Computed values

rVV10 predicts that C12H24N2Te2 (P-1, No. 2) has a ΔH_f of -0.13 eV atom⁻¹.
GW (G0W0@PBEsol) gives Tl3AsSe3 (thallium arsenic selenide) (R3m, No. 160) (under uniaxial strain of +1.5% in the [1-100] direction) a computed energy gap of 0.76 eV. As measured, unstrained Tl3AsSe3 (R3m) has a band gap of 1.3 eV.
r2SCAN meta-GGA gives Ir5Ni (Amm2) (at 4 GPa) a computed energy gap of 0.00 eV.
rev-vdW-DF2 predicts that Au3Si (Pm-3m, No. 221) has a DOS within ~0.2 eV of E_F of 0.349 states/eV per atom, a Fermi velocity averaged over the Fermi surface of 8.197 10⁵ m/s, a G_H of 5.25 GPa, an E_Hill of 15.53 GPa, a stiffness matrix element C11 of 140.6 GPa and a stiffness matrix element C12 of 124.9 GPa.
AM05 predicts that MgPb4S3Se2 (I4mm, No. 107) has an average electron effective mass of 0.24 m_0.
MACE-MPA-0 (machine-learned potential) gives MnFeRhGe (F-43m) a G_H of 68.30 GPa, an E_Hill of 182.6 GPa, a stiffness matrix element C11 of 234.6 GPa, a stiffness matrix element C12 of 162.4 GPa, a stiffness matrix element C44 of 104.5 GPa and a Poisson's ratio (Voigt–Reuss–Hill average) of 0.337.
DFT (PBEsol) gives GaMgNiO4 (Imma, No. 74) (ε_biax = +1% in the (100) plane) a magnetic moment of 0.14 μB/atom.
DFT (PBEsol) gives ZnAl2O4 (zinc aluminate) (Cmcm, No. 63) a D_calc of 5.003 g cm⁻³, an average nearest-neighbor distance ⟨d_NN⟩ of 1.911 Å, an a of 2.785 Å, a unit-cell parameter b of 9.206 Å, a unit-cell parameter c of 9.493 Å and an average nearest-neighbor distance at the 6-coordinate Zn site of 2.161 Å. As measured, ZnAl2O4 (Fd-3m) has a density of 4.58 g/cm³ (293 K).
DFT (PBEsol) gives Cu2Gd2In (P4/mbm, No. 127) a stiffness matrix element C33 of 96.04 GPa, a stiffness matrix element C44 of 45.78 GPa, a highest spin moment of any atom of 7.047 μ_B, a Poisson's ratio (Voigt–Reuss–Hill average) of 0.311, a longitudinal sound velocity v_l (polycrystalline) of 3.668 km s⁻¹ and a S-wave velocity of the polycrystalline material of 1.920 km s⁻¹. In the lab, it shows an ordered moment of 7 μB (for Gd, 2 K, saturation magnetisation per Gd).
BLYP gives B2CrV (Amm2, No. 38) (ε_biax = +0.75% in the (001) plane) a computed energy gap of 0.00 eV.
SevenNet-0 (machine-learned potential) gives CdO6SrTaY (F-43m, No. 216) a lowest Γ-point phonon frequency excluding acoustic modes (imaginary reported as negative) of -298.5 1/cm.
HSE06 hybrid DFT predicts that AlCu2Ti (P63/mmc, No. 194) (ε_biax = -1.5% in the (0001) plane) has a DOS within ~0.2 eV of E_F of 0.263 states/eV per atom.
HSE06+D3(BJ) predicts that C8H8OS2 (P-1, No. 2) (+1.5% biaxial (001) strain at constant perpendicular cell length) has a computed energy gap of 2.84 eV.
DFT-LDA gives R-niobia (uniaxial ε_[001] = +2.4%, ε_⊥ = 0) a harmonic mean of the directional hole effective masses of 2.001 m_0, an E_strain of 6.410 meV per atom and a uniaxial stress σ (positive in tension) of 6.044 GPa.
r²SCAN+D3(BJ) predicts that Ti3PtS8 (R-3m) (+1.5% biaxial strain in the (0001) plane) has a cell volume per atom of 19.9 Å³ per atom.
PET-OMAD-S (machine-learned potential) predicts that CdHg4Se5 (I-4, No. 82) has a G_H of 13.97 GPa, an E_Hill of 38.33 GPa, a stiffness matrix element C11 of 64.84 GPa, a stiffness matrix element C12 of 39.97 GPa, a stiffness matrix element C13 of 45.10 GPa and a stiffness matrix element C33 of 59.51 GPa.
DD-RSH-CAM gives Ag4GeS6Si (Cm, No. 8) a computed energy gap of 2.25 eV.
DSH predicts that monoclinic benzene (C6H6) (at 1 GPa) has a computed lowest direct band-gap energy E_dir of 6.925 eV.
r2SCAN meta-GGA predicts that beta-beryllia has a harmonic mean of the directional hole effective masses of 1.238 m_0 and a median energy of optical transitions of 15.16 eV.
r2SCAN meta-GGA gives CaMgP4Pb2 (I-42m, No. 121) an energy relative to the ordered I-4 structure of 24.69 meV per atom.
HSE06+D3 predicts that 3R-molybdenum(IV) selenide (R3m, No. 160) (under uniaxial strain of +1% in the [0001] direction) has an a of 3.264 Å, a unit-cell parameter c of 19.82 Å, a D_calc of 6.916 g cm⁻³, an average nearest-neighbor distance ⟨d_NN⟩ of 2.506 Å, a minimum first-shell coordination distance d_min of Se of 2.506 Å and a longest Se–X distance (X = first-shell neighbor) of 2.507 Å. As measured, unstrained MoSe2 (3R, R3m) has a = 3.292, c = 19.392 Å. As measured, unstrained MoSe2 (hexagonal, P63/mmc) has a density of 6.9 g/cm³ (298 K).
DFT-LDA predicts that NbS4W (P2/m, No. 10) has a ΔH_f of -0.98 eV atom⁻¹.
DFT-LDA gives Pu4S3Se (Pm-3m, No. 221) (ε_biax = +1.6% in the (001) plane) a DOS within ~0.2 eV of E_F of 3.332 states/eV per atom, a spin polarisation of the electronic states near the Fermi level of 89.22 %, a highest spin moment of any atom of 4.802 μ_B, an E_strain of 8.943 meV per atom and a mean in-plane stress (negative in compression) of 3.947 GPa.
DFT (PBEsol) predicts that Co5NbTi4 (P4/mmm, No. 123) (-2.4% biaxial (100) strain at constant perpendicular cell length) has a mean in-plane stress (negative in compression) of -10.68 GPa.